Formula & Symmetry & Functional & V/N [Å³/atom] & experiment \\
\hline
MnCuGe & F-43m & GGA-PBE & 15.9 & - \\
LiO6TaTe & P-421m & r²SCAN & 11.5 & - \\
BePV6 & Pm-3 & GGA-PBE & 12.4 & - \\
KCoO2 & P3121 & r2SCAN+U & 15.5 & KCoO2 (P4/nmm): volume = 14.36 Å³/atom (diffraction) \\
BiBrO2Pd & I4mm & r2SCANh & 18.6 & - \\
sodium tetrahydroxocuprate & P21/c & r²SCAN & 9.5 & Na2Cu(OH)4 (Pna21): volume = 9.28 Å³/atom (diffraction) \\
Fe2H6Y & F-43m & r²SCAN & 7.9 & - \\
CeKO4Ti & P4/nmm & r2SCAN+U & 14.1 & - \\